Simulation summary

alpha-SnS (Pnma), at 2 GPa | DFT (r2SCAN) | lattice constant a 11.08 Å | lattice constant b 3.945 Å | lattice constant c 4.375 Å | density 5.236 g/cm³ | mean distance to the nearest neighbour 2.628 Å | shortest distance from Sn to its first shell of neighbours 2.628 Å; vs experiment: SnS (Pnma): a = 11.19, b = 3.98, c = 4.33 Å (295 K, synchrotron powder XRD, on the paper's own axes); SnS (orthorhombic, Pnma) at ambient pressure: density = 5.08 g/cm³
rhombohedral CsGeF₃ (R3c) | DFT (r2SCAN) (remark: without LO-TO splitting) | highest zone-center phonon frequency 557 cm-1
tetragonal Sn₄S₅ (I4/m) | mBEEF | density of states within about 0.2 eV of the Fermi level 0.399 states/eV per atom
tetragonal CuLi₃Cl₄ (I4̄2m) | DFT (r2SCAN) | formation energy -1.69 eV/atom
tetragonal Mg₅S₄Te (I4̄m2), -1% biaxial strain in the (001) plane | r2SCAN+D3(BJ)-ATM | volume 24.2 Å³/atom
cubic WTi (Fd3̄m) | DFT (PBEsol) | volume 15.7 Å³/atom
rhombohedral TaVC (R3m) | SevenNet-l3i5 (machine-learned potential) (remark: doubtful: the cell is unstable against strain in DFT) | bulk modulus 217 GPa
LaAuS2 (Pnnm) | DFT (PBEsol) | formation energy -1.39 eV/atom
orthorhombic SnZnPtRh (Pmmm) | MS0 | formation energy -0.48 eV/atom
BaSrI2Br2 (Pmn21) | DFT (r2SCAN) | hole mass (harmonic mean over directions) 0.921 m_e | highest zone-centre vibration of the computed cell 129.1 cm⁻¹ | energy of mixing from BaIBr and SrIBr in the Pnma structure 5.633 meV/atom
orthorhombic Co₆TiZr₂Sc₃ (Cmmm), -1.2% biaxial strain in the (001) plane | PET-OMat-S (machine-learned potential) (remark: without LO-TO splitting) | highest zone-center phonon frequency 276 cm-1
monoclinic Mo₆W₄TiZr (C2/m) | DFT (r2SCAN) (remark: without LO-TO splitting) | highest zone-center phonon frequency 290 cm-1
tetragonal TlHg₂LiS₄ (I4̄2m) | DFT (PBEsol) | mean electron effective mass 0.08 m_e
monoclinic InFrS₂ (C2/c) | DFT (r2SCAN) | mean electronic relative permittivity 3.661 | long-wavelength refractive index (mean over directions) 1.913
A15 Mo3Pt (Pm-3n) | DFT-LDA | volume 15.0 Å³/atom; vs experiment: volume = 15.50 Å³/atom (diffraction)
monoclinic PbSnNb₁₀ (C2/m) | PET-OMAD-S (machine-learned potential) | volume 18.2 Å³/atom